First-principles data

formula  space group  case  lab value  theory  remark  maximum zone-center phonon frequency (no LO-TO splitting) [1/cm]
cubic MgCu₄Zn  F4̄3m, cubic  -  -  HSE06 hybrid DFT  without LO-TO splitting  316
Cu3SbTe4  I-42m  -  -  r2SCAN meta-GGA  without LO-TO splitting  173
M-yttrium orthotantalate  C2/c, monoclinic  -  highest zone-centre phonon 825 cm⁻¹ (powder, Raman at room temperature)  HSE06 hybrid DFT  without LO-TO splitting  831
tetragonal Ti₂AgH₂  I4/mmm, tetragonal  -  -  GGA-PBEsol  without LO-TO splitting  1329
AgGa3As2Se2  P-4m2  -  -  r2SCAN meta-GGA  without LO-TO splitting  278
tetragonal Rb₂TlTaSe₄  I4̄2m, tetragonal  -  -  r2SCAN meta-GGA  without LO-TO splitting  272
triclinic CuAgAl₂C₂O₂Cl₈  P1, triclinic  uniaxial [010] strain of +1.5%, laterally clamped  -  rVV10  without LO-TO splitting  2110
orthorhombic dipotassium ditelluride  Pbam, orthorhombic  (001)-plane biaxial strain: -0.8%  -  GGA-PBEsol  without LO-TO splitting  148